DFT results

[vdW-DF-cx] spinel MnCr2S4 in No. 227: energy of formation = -0.73 eV/atom
[revTPSS] AuTeI in No. 14: energy of formation = -0.06 eV/atom
[rVV10] hexagonal Laves phase ScOs2: energy of formation = -0.37 eV/atom
[DFT-PBEsol] AlI3 in No. 14: energy of formation = -0.61 eV/atom; vs experiment: formation enthalpy = -313.8 kJ/mol, or -0.8131 eV/atom (298.15 K, evaluated thermochemical table)
[B3LYP] CsBi3Se5 in No. 62: energy of formation = -0.60 eV/atom
[PBE+D3] Co2B in No. 140: energy of formation = -0.28 eV/atom
[DFT-PBE] Zr2SnC MAX phase in No. 194: energy of formation = -0.81 eV/atom
[optB86b-vdW] ThOS in No. 129: energy of formation = -3.22 eV/atom
[B3LYP] C15 ScAl2 in No. 227: energy of formation = -0.54 eV/atom; vs experiment: formation enthalpy = -141.6 kJ/mol, or -0.4892 eV/atom (reaction calorimetry)
[rev-vdW-DF2] RhGe in No. 62: energy of formation = -0.53 eV/atom; vs experiment: formation enthalpy = -110 kJ/mol, or -0.59 eV per atom (by direct synthesis calorimetry)
[DFT-HSE06] RbCu2VS4 in No. 40: energy of formation = -0.95 eV/atom
[vdW-DF-cx] Cs2Ag2TiS4 in No. 132: energy of formation = -1.07 eV/atom
[BEEF-vdW, with its ensemble's spread] rock salt TiC in No. 225: energy of formation = -0.81 eV/atom; vs experiment: formation enthalpy = -184.1 kJ/mol (298.15 K, oxygen bomb calorimetry)
[DFT-r2SCAN] AlTi4N3 in No. 194: energy of formation = -1.64 eV/atom
[rVV10] chalcopyrite CuAlTe2: energy of formation = -0.32 eV/atom
[revPBE] fluorite CdF2 in Fm-3m: energy of formation = -2.07 eV/atom; vs experiment: formation enthalpy = -700 kJ/mol (298 K, thermochemical tables)